At the r2SCAN meta-GGA level, K<sub>2</sub>CdSnI<sub>6</sub> (space group R3) (+2% biaxial strain in (0001), no Poisson relaxation) shows a hole mass (harmonic mean over directions) of 0.821 m_e, an energy relative to the unstrained cell of 4.285 meV/atom and a mean in-plane stress, positive in tension of 0.807 GPa.
At the GGA-PBEsol level, InGaS<sub>3</sub> (space group P6<sub>1</sub>) (+1% isotropic strain within the (0001) plane) shows a theoretical smallest direct gap of 2.071 eV. As measured, unstrained InGaS3 (P61) has a band gap of 2.73 eV (imaging spectroscopic ellipsometry).
According to TASK, SnHgZn2S4 (space group I-42m) (-1% biaxial strain in the (001) plane) has a theoretical band gap of 1.85 eV.
According to r2SCAN meta-GGA, BaCrO<sub>4</sub> (space group I4<sub>1</sub>/a) (uniaxial [100] strain of -1.5%) (remark: doubtful) has a hole mass (harmonic mean over directions) of 2.444 m_e.
According to SevenNet-0 (machine-learned potential), Ba<sub>3</sub>Tl<sub>2</sub>O<sub>6</sub> (space group I4/mmm) has a volume of 19.3 Å³/atom.
At the r²SCAN+D3(BJ) level, S (space group C2/c) (4 GPa) shows a mean electron mass of 0.77 m_e.
According to SCAN, CaMgZnSi<sub>2</sub> (space group I-4m2) has a density of states within about 0.2 eV of the Fermi level of 0.252 states/eV per atom.
At the r2SCAN meta-GGA level, RhSn<sub>2</sub> (space group Cmce) shows a longest distance from Rh to its first shell of neighbours of 2.908 Å.
At the PET-OMAD-S (machine-learned potential) level, ordered Cd<sub>2</sub>SnS<sub>1.5</sub>Te<sub>1.5</sub> (space group P3m1) shows a volume of 24.3 Å³/atom.
At the GGA-PBEsol level, HfPdNiAl (space group P-6m2) shows a volume of 15.3 Å³/atom.
At the r2SCAN meta-GGA level, HgHfN<sub>2</sub> (space group P3m1) (remark: doubtful: two programs disagree under PBEsol) shows an energy of formation of -0.64 eV/atom.
According to r²SCAN-L, Ti<sub>6</sub>VAl<sub>5</sub> (space group P2/m) has a density of states within about 0.4 eV of the Fermi level of 0.923 states/eV per atom.
At the r2SCAN meta-GGA level, a 2D slab of ordered BiOCl<sub>0.5</sub>Br<sub>0.5</sub> (+1% equibiaxial in-plane strain) shows an electron affinity of 4.81 eV.
According to EAM (force field), Zr2Co2Cu (space group Immm) (remark: doubtful: it relaxed to a cell whose proportions differ from the given one's by over 8%) has a lowest optical phonon at the zone centre (negative if imaginary) of 55.98 cm⁻¹.
According to AK13, titanite-type CaSi2O5 (space group C2/c) has a mean electron mass of 0.56 m_e.
At the MACE-MPA-0 (machine-learned potential) level, PdAgSn<sub>6</sub> (space group R-3) shows a volume of 25.4 Å³/atom.